First-principles data

DFT (r2SCAN) predicts that Al1 N4 Sc3(112̄0) [R3̄m, rhombohedral] (d_slab = 6.3 Å) has an ionization energy of 3.85 eV.
DFT (PBE) gives a (001)-oriented film of titanium dioxide (thickness ≈ 9 Å, Se substituted for the outermost O) a vacuum work function of 5.25 eV.
PBE+D3(BJ) predicts that As substituting for S in NbSeSBr2 [C2/m] (1 in 6) has a total spin moment per cell of 0.999 Bohr magnetons and a highest spin magnetic moment among all atomic sites of 0.316 Bohr magnetons.
DFT (r2SCAN) gives Bi1 Fe4 Sb3 V4 [P4̄3m, cubic] a volume of 16.1 Å^3/atom.
LDA (VWN) gives the (001) surface of MnS [Fm-3m] (9.9 Å film) (remark: not the ground state) a N(E) within ~0.2 eV of E_F of 0.767 states/eV per atom, a spin polarization ratio near the Fermi energy of -21.29 % and a highest spin magnetic moment among all atomic sites of 3.828 Bohr magnetons.
PET-OMAD-S (machine-learned potential) gives Ga3Al2BP6 [Cm] a volume of 18.5 Å^3/atom.
r2SCAN+D3(BJ) gives a neutral Al interstitial in In5AlN6 [P3m1] (36-atom cell, from the pure elements) a ΔE_f of 2.67 eV.
MEAM (force field) gives B1 aluminum nitride(001) (d_slab = 14.2 Å) an E_surf of 1.58 J/m^2.
r2SCAN+rVV10 gives a neutral Te vacancy defect (next to 6 Bi) in Bi2 Pb2 Te5 [P3̄m1, trigonal] (36-atom host supercell, chemical potentials taken from the elemental phases) (remark: doubtful) a ΔE_f of 1.99 eV.
DFT (PBE) gives Ge3 Ni1 Pd1 Pt4 [Pm, monoclinic] (remark: doubtful: the cell and its end members may not have kept one structure) a ΔH_mix relative to Pd₂Pt₄Ge₃ (Amm2) and Ni₂Pt₄Ge₃ (Amm2) of 4.132 meV/atom.
DFT (PBE) gives Ni3Ti-type HfPd₃(0001) (d_slab = 20.9 Å) a vacuum work function of 4.80 eV.
rSCAN gives Zr substituting for Y in C15 YIr2 [Fd-3m] (25% Zr) (remark: doubtful: the average over energy may be far from the value at the Fermi level itself, and can even change the other way) a N(E) within ~0.4 eV of E_F of 0.710 states/eV per atom.
DFT (r2SCAN) predicts that Cs2Mg2BrCl2I3 [Pm] (remark: doubtful: it includes the strain energy of another functional's geometry) has a ΔH_mix relative to Cs₂Mg₂Br₃I₃ (Pm) and Cs₂Mg₂Cl₃I₃ (Pm) of -3.004 meV/atom.
DFT (PBE) gives MnP-type palladium monogermanide(010) [Pnma, orthorhombic] (d_slab = 7.2 Å) (remark: doubtful: it includes the strain energy of another functional's geometry) an E_surf of 1.12 J/m^2.
In the lab, the (110) surface of GaP (F-43m) shows an electron affinity of 3.74 eV ((110) face, photoemission ionisation energy less the band gap). DFT (PBEsol) gives the (110) surface of zinc-blende GaP [F-43m] (5.8 Å film) a conduction band minimum below the vacuum level of 5.09 eV.
When Al (phase not stated) is measured, the work function is 4.28 eV (electrode, literature value used for barrier calculation). WC gives the (0001) surface of hcp Al [P63/mmc] (11.7 Å film) a vacuum work function of 4.15 eV.